DFT results

[EAM (force field)] hexagonal Ti₄Cu₃ in No. 191: C44 = 12.16 GPa, maximum phonon frequency at Γ (simulation cell) = 424.4 cm^-1, Poisson's ratio (Voigt–Reuss–Hill average) = 0.357, v_L (polycrystal) = 5.025 km s⁻¹, polycrystalline transverse sound velocity = 2.369 km s⁻¹, Debye temperature from elastic wave velocities = 321.8 K
[PET-OMat-S (machine-learned potential)] tetragonal VNi₂Ga in No. 139 (remark: doubtful: it relaxed to a cell whose proportions differ from the given one's by over 8%): C44 = 100.7 GPa, Poisson's ratio (Voigt–Reuss–Hill average) = 0.409, v_L (polycrystal) = 5.276 km s⁻¹, polycrystalline transverse sound velocity = 2.070 km s⁻¹, Debye temperature from elastic wave velocities = 304.0 K
[PET-OMat-S (machine-learned potential)] tetragonal Zr₅Ag in No. 123: C44 = 55.20 GPa, Poisson's ratio (Voigt–Reuss–Hill average) = 0.327, v_L (polycrystal) = 4.412 km s⁻¹, polycrystalline transverse sound velocity = 2.236 km s⁻¹, Debye temperature from elastic wave velocities = 265.3 K
[MACE-MPA-0 (machine-learned potential)] tetragonal Rh₂AgSn₂ in No. 127: C44 = 40.73 GPa, Poisson's ratio (Voigt–Reuss–Hill average) = 0.360, v_L (polycrystal) = 4.161 km s⁻¹, polycrystalline transverse sound velocity = 1.947 km s⁻¹, Debye temperature from elastic wave velocities = 248.4 K
[PBEsol] tetragonal ordered Cd₀.₆Hg₀.₄S₀.₈Se₀.₂ in No. 119: C44 = 24.01 GPa, Poisson's ratio (Voigt–Reuss–Hill average) = 0.374, v_L (polycrystal) = 3.628 km s⁻¹, polycrystalline transverse sound velocity = 1.628 km s⁻¹, Debye temperature from elastic wave velocities = 185.4 K
[PBEsol] rhombohedral CuSiAsS in No. 160: C44 = 36.07 GPa, Poisson's ratio (Voigt–Reuss–Hill average) = 0.290, v_L (polycrystal) = 5.696 km s⁻¹, polycrystalline transverse sound velocity = 3.099 km s⁻¹, Debye temperature from elastic wave velocities = 387.8 K
[PBEsol] hexagonal K₂NaBi in No. 194: C44 = 7.29 GPa, Poisson's ratio (Voigt–Reuss–Hill average) = 0.232, v_L (polycrystal) = 2.774 km s⁻¹, polycrystalline transverse sound velocity = 1.639 km s⁻¹, Debye temperature from elastic wave velocities = 159.7 K
[SevenNet-l3i5 (machine-learned potential)] hexagonal Ti₃Mo₃Ge₂Si in No. 189: C44 = 69.19 GPa, Poisson's ratio (Voigt–Reuss–Hill average) = 0.359, v_L (polycrystal) = 6.222 km s⁻¹, polycrystalline transverse sound velocity = 2.918 km s⁻¹, Debye temperature from elastic wave velocities = 392.3 K
[MEAM (force field)] trigonal Fe₃Co₅ in No. 156: C44 = 64.46 GPa, Poisson's ratio (Voigt–Reuss–Hill average) = 0.336, v_L (polycrystal) = 5.908 km s⁻¹, polycrystalline transverse sound velocity = 2.936 km s⁻¹, Debye temperature from elastic wave velocities = 436.8 K
[PET-MAD-S 1.6+D3(BJ) (machine-learned potential)] chalcopyrite CdGeP2 in I-42d: C44 = 46.95 GPa, Poisson's ratio (Voigt–Reuss–Hill average) = 0.293, v_L (polycrystal) = 5.066 km s⁻¹, polycrystalline transverse sound velocity = 2.740 km s⁻¹, Debye temperature from elastic wave velocities = 324.2 K; vs observed: Debye temperature 340 K (chalcopyrite, calorimetric, 0 K value, low-temperature specific heat)
[PET-MAD-S 1.6+D3(BJ) (machine-learned potential)] CaSnSe2 in P4/mmm: C44 = 19.81 GPa, Poisson's ratio (Voigt–Reuss–Hill average) = 0.266, v_L (polycrystal) = 4.370 km s⁻¹, polycrystalline transverse sound velocity = 2.466 km s⁻¹, Debye temperature from elastic wave velocities = 274.5 K
[MACE-MPA-0 (machine-learned potential)] orthorhombic zinc monoselenide in No. 36: C44 = 22.21 GPa, Poisson's ratio (Voigt–Reuss–Hill average) = 0.308, v_L (polycrystal) = 4.306 km s⁻¹, polycrystalline transverse sound velocity = 2.269 km s⁻¹, Debye temperature from elastic wave velocities = 262.5 K; vs observed: ZnSe (F-43m): longitudinal speed of sound 4.58 km/s, transverse speed of sound 2.46 km/s, Debye temperature 276 K (calorimetric, T→0 limit from published cryogenic heat capacities); ZnSe (sphalerite, F-43m): Poisson's ratio 0.28 (CVD material)
[MACE-MPA-0 (machine-learned potential)] IrInO4 in I41md: C44 = 65.92 GPa, Poisson's ratio (Voigt–Reuss–Hill average) = 0.358, v_L (polycrystal) = 5.528 km s⁻¹, polycrystalline transverse sound velocity = 2.602 km s⁻¹, Debye temperature from elastic wave velocities = 378.4 K
[PET-OMat-S (machine-learned potential)] tetragonal Mg₄Bi₂N in No. 139: C44 = 20.45 GPa, Poisson's ratio (Voigt–Reuss–Hill average) = 0.317, v_L (polycrystal) = 3.884 km s⁻¹, polycrystalline transverse sound velocity = 2.011 km s⁻¹, Debye temperature from elastic wave velocities = 243.0 K
[PET-OMAD-S (machine-learned potential)] Tl2WBr6 in I4/m: C44 = 5.17 GPa, Poisson's ratio (Voigt–Reuss–Hill average) = 0.364, v_L (polycrystal) = 1.923 km s⁻¹, polycrystalline transverse sound velocity = 0.889 km s⁻¹, Debye temperature from elastic wave velocities = 96.88 K
[SevenNet-0 (machine-learned potential)] trigonal NaSrGaF₆ in No. 149: C44 = 33.71 GPa, Poisson's ratio (Voigt–Reuss–Hill average) = 0.305